| crystal | space group | case | method | volume [Å^3/atom] | lab value |
|---|---|---|---|---|---|
| HfMgZn₄ | #51 | (001) in-plane biaxial strain of +1.5% | GGA-PBE | 16.9 | - |
| BiAlO₂Te | #107 | - | DFT-LDA | 17.2 | - |
| CdO | #225 | ε_[110] = +1.6%, uniaxial | PET-OMat-S (machine-learned potential) | 13.8 | unstrained CdO (Fm-3m): volume 12.94 Å³/atom (diffraction) |
| Pt3Li | Pm-3m | - | PET-OMAD-S (machine-learned potential) | 14.0 | - |
| CdZn₂S₃ | #186 | - | GGA-PBEsol | 20.9 | - |
| TiCo₆Al₆ | #191 | - | SevenNet-l3i5 (machine-learned potential) | 12.8 | - |
| Zn₃SSeTe | #156 | - | Stillinger-Weber (force field) | 23.9 | - |
| Ni | Fd-3m | - | GGA-PBE | 11.5 | Ni (Fm-3m): volume 10.94 Å³/atom (293 K, diffraction) |
| wurtzite AgBr | - | - | GFN1-xTB (tight binding) | 31.6 | AgBr (Fm-3m): volume 24.04 Å³/atom (diffraction) |
| MgZnSnGeO6 | R3 | at 6 GPa | MACE-MPA-0+D3(BJ) (machine-learned potential) | 10.4 | - |
| CuAu-ordered In₀.₅Ga₀.₅Sb | - | - | PET-OMAD-S+D3(BJ) (machine-learned potential) | 30.3 | - |
| Heusler AuCuZn2 | Fm-3m | -1% uniaxial strain along [111] | GGA-PBE | 14.6 | unstrained AuCuZn2 (Fm-3m): volume 14.38 Å³/atom (diffraction) |
| In₅GaN₆ | #156 | (0001) in-plane biaxial strain of +1.5% | PET-OMat-S (machine-learned potential) | 15.7 | - |
| ordered PtGe₀.₂₅Si₀.₇₅ | #6 | - | DFT-LDA | 15.0 | - |
| PtFe₂ | #164 | - | GGA-PBEsol | 13.0 | - |
| Mg2Ni3P | R-3m | +1% uniaxial strain along [0001] | GGA-PBEsol | 12.6 | - |
| PtReSe₂Te₂ | #6 | - | r²SCAN+rVV10 | 23.2 | - |
| Pd2SiGe | Pmc21 | - | GGA-PBEsol | 15.2 | - |
| ordered InGa₀.₅Al₀.₅O₃ | #187 | (11-20) in-plane biaxial strain of +1.5% | GGA-PBE | 11.8 | - |
| In₄Al₂As₅Sb | #8 | (100) in-plane biaxial strain of +1% | r²SCAN | 27.9 | - |
| TaVO₅ | #11 | - | GGA-PBEsol | 12.8 | TaVO5 (Pnma): volume 16.19 Å³/atom (diffraction) |
| Sn₂CSi | #160 | - | PET-OMAD-S (machine-learned potential) | 20.8 | - |
| antifluorite Li₂S | - | - | PBE+D3 | 14.7 | volume 15.62 Å³/atom (diffraction) |
| NiAl | #187 | - | PET-OMat-S (machine-learned potential) | 12.5 | NiAl (Pm-3m): volume 11.96 Å³/atom (diffraction) |